DFT results

CaZnP [C2/m], +3% uniaxial strain parallel to [010] by DFT-r2SCAN (remark: without LO-TO splitting) → highest zone-center phonon 285 cm-1
rhombohedral Bi2Te3 [R-3m], -3% uniaxial strain along [11-20] by SevenNet-l3i5+D3(BJ) (machine-learned potential) (remark: without LO-TO splitting) → highest zone-center phonon 141 cm-1 [experimental value: unstrained Bi2Te3 (tetradymite, R-3m): highest zone-centre phonon = 134 cm⁻¹ (Raman spectroscopy)]
Pb₃Nb₂O₈ [R3̄m], cell parameters taken from Ba₃Nb₂O₈ by DFT-r2SCAN (remark: without LO-TO splitting) → highest zone-center phonon 874 cm-1
CsCl-type MnPd, +2.4% biaxial (001) strain at constant perpendicular cell length by DFT-PBEsol (remark: not the ground state; without LO-TO splitting) → highest zone-center phonon 190 cm-1
MgAcGeBr [R3̄m] by rVV10 (remark: without LO-TO splitting) → highest zone-center phonon 257 cm-1
palladium selenite (PdSeO₃) [P2₁/m], under biaxial strain of -2.4% in the (001) plane by rVV10 (remark: without LO-TO splitting) → highest zone-center phonon 699 cm-1
hafnium ditelluride (HfTe₂) [P6₃mc] by rVV10 (remark: without LO-TO splitting) → highest zone-center phonon 175 cm-1
BiScSeTe2 [R-3m] by rVV10 (remark: without LO-TO splitting) → highest zone-center phonon 224 cm-1
LaH₂I [R3̄m], [112̄0], [11̄00] shear strain component = +4.5% by HSE06+D3(BJ) (remark: without LO-TO splitting) → highest zone-center phonon 1133 cm-1
Sc₃Bi₂ [R3̄m] by PET-OMat-S (machine-learned potential) (remark: without LO-TO splitting) → highest zone-center phonon 246 cm-1
NbVW [P-3m1], +1.8% shear strain between [0001] and [1-100] by SevenNet-0 (machine-learned potential) (remark: without LO-TO splitting) → highest zone-center phonon 217 cm-1
Mg3Zn2Se2Te3 [Imm2], on the lattice of Cd3Zn2Se2Te3 by SevenNet-0 (machine-learned potential) (remark: without LO-TO splitting) → highest zone-center phonon 273 cm-1